First-principles data

compound, symmetry, case, theory, remark, result, experiment
Ca4OPSb, I4mm, -, PBE, -, hole eff. mass (directional harmonic avg.) 0.339 m_0, -
Ni3Sn4, C2/m, +0.8% biaxial strain in the (010) plane, AM05, -, "near-Fermi-level density of states (DOS, window half-width ≈ 0.2 eV) 0.400 states/eV per atom", -
C4GeSn5, R3m, -, PBEsol, -, cell parameter a 3.523 angstrom; unit-cell edge length c 50.56 angstrom; theoretical density 6.548 g/cc; nearest-neighbor distance averaged over all atoms 2.233 angstrom; shortest Sn–X distance (X in the first shell) 2.159 angstrom; longest center-to-vertex distance in the Sn coordination polyhedron 2.237 angstrom, -
Ca2ZrSnO6, Fm-3m, -, r²SCAN, -, volume 13.5 A^3/atom, -
AsBrCrLi, P3m1, -, revPBE, without LO-TO splitting, top zone-centre optical mode 305 cm^-1, -
NZr, P63/mmc, on the lattice of NbN, PBEsol, -, "near-Fermi-level density of states (DOS, window half-width ≈ 0.2 eV) 0.296 states/eV per atom; mean Fermi speed 5.335 10⁵ m/s", -
Ag3Ni, Cmmm, -, PBE, -, volume 16.0 A^3/atom, -
GeP8Si5, Pm, -, r²SCAN, -, heat of formation 0.01 eV/atom, -
fcc Co, -, -, r²SCAN, -, total magnetic moment per atom 1.84 μ_B/atom, "net moment = 1.75 μB/atom (extrapolated to 0 K, by extrapolation from cubic alloys)"
Al2BN3, -, "nanosheet, -1% biaxial strain in its plane", HSE06@PBE, -, "theoretical direct gap Eg,dir 4.428 eV", -
Cd2MgO4Zn, Pm, "+3% uniaxial strain along [001], other dimensions held", PBE, -, electron band mass 0.13 m_0, -
LiIn2H6, P321, -, PBEsol, -, "near-Fermi-level density of states (DOS, window half-width ≈ 0.2 eV) 0.146 states/eV per atom", -